Compound	Symmetry	System	experiment	Method	Remark	Result
orthorhombic SnSi$_{2}$	No. 74	at 0.5 GPa	-	DFT-r2SCAN	-	D(E) averaged from about 0.2 eV below to about 0.2 eV above E$_{F}$ 0.079 states/eV per atom
Cd4SSe3	Pmn21	at 3 GPa	-	DFT-HSE06	-	lowest zone-center optical phonon frequency (negative if imaginary) 31.53 cm^-1
tetragonal Sr$_{2}$Ca$_{2}$Bi$_{2}$S	No. 139	-1.5% uniaxial strain along [001]	-	DFT-HSE06	-	calculated band-gap energy 1.16 eV
MnAgF6	R-3	-	-	DFT-PBEsol	-	mean NN distance 1.852 Å; c-axis lattice parameter 13.96 Å; mean distance d$_{avg}$ of the 6 nearest atoms from the Mn site 1.798 Å
monoclinic Cs$_{2}$RbNbSe$_{3}$Te	No. 8	-	-	DFT-r2SCAN	-	average electron effective mass 1.18 m0
rhombohedral ordered AlP$_{0.6}$As$_{0.4}$	No. 160	+2.4% biaxial strain in the (0001) plane, other dimensions held	-	GFN1-xTB (tight binding)	-	elastic strain energy 12.05 meV per atom; average in-plane stress (tensile positive) 3.514 GPa
orthorhombic Mg$_{2}$ZnS$_{2}$Te	No. 36	-	-	PET-OMAD-S+D3(BJ) (machine-learned potential)	-	average volume per atom 23.5 Å³/atom
rhombohedral molybdenum disulfide	No. 166	-	MoS2 (P63/mmc): highest zone-centre phonon 470 cm⁻¹ (300 K, infrared reflectivity)	rVV10	without LO-TO splitting	highest-frequency Γ mode without LO–TO splitting 375 cm^-1
Li2O	Pnma	-0.5% uniaxial strain along [010]	unstrained Li2O (Fm-3m): band gap 8.0 eV	DFT-HSE06	-	calculated band-gap energy 7.56 eV
monoclinic Ti$_{2}$SO$_{2}$	No. 5	-	-	DFT-PBEsol	-	mean separation ⟨d⟩ between oxygen and its 4 closest neighbors 2.102 Å; mean separation ⟨d⟩ between sulfur and its 4 closest neighbors 2.338 Å
orthorhombic Cs$_{2}$SI$_{2}$Cl$_{2}$Br$_{2}$	No. 69	-	-	PET-MAD-S 1.6 (machine-learned potential)	doubtful: the cell and its end members may not have kept one structure	ΔH$_{mix}$ relative to Cs$_{2}$SCl$_{4}$Br$_{2}$ (I4/mmm) and Cs$_{2}$SI$_{4}$Br$_{2}$ (I4/mmm) -31.03 meV per atom
CdHgZn2Se3Te	P1	-	-	PBE0	-	v$_{t}$ (polycrystal) 1.863 km s⁻¹; θ$_{D}$^el 206.3 K